Calculations on the (0001) surface of rhombohedral Sb (R-3m) (18.4 Å film) with r²SCAN+D3(BJ) yield a computed electronic band gap of 0.00 eV. When bulk Sb (amorphous) is measured, the band gap is 0.1 eV.

Calculations on Cl1 Cs1 O3 (R3m, rhombohedral) with HSE06@PBE yield a computed electronic band gap of 6.99 eV.

With PBEsol, we obtain for the (11-20) surface of layered LiTiO2 (R-3m) (4.3 Å film) a computed electronic band gap of 0.00 eV.

Calculations on a (110)-oriented Ag1 Ti2 surface (I4/mmm, tetragonal) (8.1 Å film) with PBE yield a computed electronic band gap of 0.00 eV.

With LDA, we obtain for a (010)-oriented Al1 As2 In2 P1 surface (Cm, monoclinic) (8.3 Å film) a computed electronic band gap of 1.14 eV.

With HSE06@PBE, we obtain for In2Ga2P3As (Cmm2) a computed electronic band gap of 1.09 eV.

With GW (G0W0 from PBE), we obtain for F4 Li3 Na1 (Pm-3m, cubic) a computed electronic band gap of 11.91 eV.

Calculations on the (11-20) surface of wurtzite InSb (P63mc) (11.7 Å film) with PBE yield a computed electronic band gap of 0.66 eV. In experiments on bulk InSb (zinc blende, F-43m), the band gap is 0.24 eV.

Calculations on the (001) facet of MnSe (manganese monoselenide) (Fm-3m, cubic) (5.2 Å film) with PBE (remark: not the ground state) yield a computed electronic band gap of 0.00 eV. Measurements on bulk MnSe (NaCl type, Fm-3m) find a band gap of 2.5 eV.

Calculations on AgGaSSe (Cc) with HSE06@PBE yield a computed electronic band gap of 1.61 eV. As measured, AgGaSSe (alloy, I-42d) has a band gap of 2.33 eV (nanostructure, UV-vis absorption edge extrapolation).

Calculations on a (311)-oriented diamond cubic elemental silicon surface (9.8 Å film, hydrogen-capped) with HSE06@PBE yield a computed electronic band gap of 1.97 eV. In the lab, bulk Si (diamond cubic, Fd-3m) shows a band gap of 1.12 eV (300 K, absorptance spectroscopy with Tauc analysis).

Calculations on the (010) facet of Nb2O5 (diniobium pentoxide) (Pmmn, orthorhombic) (6.4 Å film) with PBE yield a computed electronic band gap of 1.77 eV. Experimentally, bulk Nb2O5 (phase not stated) has a band gap of 3.48 eV.

Calculations on a (11-20)-oriented CuPt-ordered In2PAs surface (8.6 Å film) with PBE yield a computed electronic band gap of 1.00 eV.

Calculations on a (100)-oriented Al1 B1 In2 N4 surface (I-4, tetragonal) (11.4 Å film) with PBE0+D4 yield a computed electronic band gap of 1.47 eV.

Calculations on CsCl-type LaHg with revPBE yield a computed electronic band gap of 0.00 eV.

Calculations on a (111)-oriented face-centered cubic platinum surface (11.5 Å film) with PBEsol yield a computed electronic band gap of 0.00 eV. As measured, bulk Pt (Fm-3m) has a band gap of 0 eV (a metal, no gap).